Computed values

orthorhombic BaSi2 (+1.2% biaxial strain in the (100) plane) was studied in evGW@r2SCAN, where its calculated minimum direct band gap equals 1.634 eV. Experimentally, BaSi2 (Pnma) has a smallest direct gap of 1.39 eV (film, 500 nm, 295 K, direct absorption edge from photocurrent spectrum).

Within DD-r2SCANH, C46H26Br6N8O12 (P-1) (at 2 GPa) is found to have a calculated minimum direct band gap of 3.094 eV.

AgAuCl4 (C2/m) (+1.5% uniaxial strain along [001]) was studied in r2SCANh, where its calculated minimum direct band gap equals 1.861 eV.

Within evGW0@r2SCAN, chalcopyrite ZnSiP2 (I-42d) (-0.8% biaxial strain in the (110) plane) is found to have a calculated minimum direct band gap of 1.970 eV. Experiment gives unstrained ZnSiP2 (I-42d) a smallest direct gap of 3.03 eV (80 K, thermoreflection).

high-temperature BaSiO3 (-1.2% biaxial strain in the (100) plane) was studied in M05, where its calculated minimum direct band gap equals 7.798 eV.

Within HSE06, HgCd3Se3Te (P3m1) is found to have a calculated minimum direct band gap of 0.474 eV.

Within AM05, GaAl5P6 (P31m) (+0.5% uniaxial strain along [11-20]) is found to have a calculated minimum direct band gap of 2.114 eV.

Within PBEsol+D3(BJ), H4SnNBr3 (R3) (remark: doubtful: it relaxed to a cell whose proportions differ from the given one's by over 8%) is found to have a calculated minimum direct band gap of 1.217 eV.

Within r2SCAN, InGa2Sc3N6 (Amm2) (+2% biaxial strain in the (001) plane) is found to have a calculated minimum direct band gap of 0.614 eV.

SiBi4Te7 (P-3m1) (-0.75% biaxial strain in the (0001) plane) was studied in LC-ωPBE, where its calculated minimum direct band gap equals 4.798 eV.

Within GW (G₀W₀@HSE06), HfAl2F8 (C2/m) is found to have a calculated minimum direct band gap of 6.709 eV.

Within LDA, 2H-MoTe2 (P63/mmc) (+1.5% biaxial strain in the (11-20) plane) is found to have a calculated minimum direct band gap of 1.068 eV. In the lab, MoTe2 (P63/mmc) shows a smallest direct gap of 1.06 eV (roughly, as the A exciton's energy, at an unstated temperature, by spectroscopic ellipsometry, on exfoliated multilayer flakes).

Within HSE06, SrMoSe4 (I41/amd) is found to have a calculated minimum direct band gap of 1.329 eV and a harmonic average of the effective mass of holes over crystal directions of 1.384 m_e.

CaInAlSe4 (I-4) (+2% biaxial strain in the (100) plane, other dimensions held) was studied in B3PW91, where its calculated minimum direct band gap equals 3.528 eV.

LaTaN2O (Fmmm) (-0.75% biaxial strain in the (001) plane) was studied in TASK, where its calculated minimum direct band gap equals 1.392 eV. In experiments on unstrained LaTaN2O (alloy, Imma), the band gap is 2.0 eV (optical measurement).

Sn2GeSi5 (Imm2) was studied in r2SCAN+SOC (remark: doubtful: the gap is so narrow that the bands may be crossed or inverted), where its calculated minimum direct band gap equals 0.093 eV.